According to HSE, ordered YTa0.5Nb0.5Se4 (C2, no. 5) has a calculated energy gap of 0.48 eV.
At the HSE level, the (010) surface of ordered Cd0.8Hg0.2S0.8Te0.2 (Cm, no. 8) (6.3 Å thick film) shows a γ_surf of 0.34 J/m2.
Experimentally, GeO2 (P42/mnm) has a volume of 9.22 Å³/atom (diffraction). According to r²SCAN, β-cristobalite-type GeO2 (I-42d, no. 122) has an atomic volume of 16.1 Å^3/atom.
According to SG4, the (001) surface of PtNiZn3 (C2/c) (6.4 Å film) has a near-Fermi-level density of states (DOS, window half-width ≈ 0.2 eV) of 0.486 states/eV per atom.
According to HSE, the (100) surface of ScHfTi2Sb2 (I4mm, no. 107) (9.9 Å thick film) has a near-Fermi-level density of states (DOS, window half-width ≈ 0.2 eV) of 0.696 states/eV per atom.
According to HSEsol, ordered Rb0.5K2.5As (P3m1, no. 156) has a m_e* of 0.14 m₀.
According to MACE-MPA-0 (machine-learned potential), Ni5Au4 (I4/mmm, no. 139) has a bulk modulus of 152 GPa.
At the r²SCAN level, Hg substituting for Zn (site 2 of 2) in BaPdZn2 (R3m, no. 160) (sublattice concentration 1/16) shows a ΔE_sub of -0.07 eV.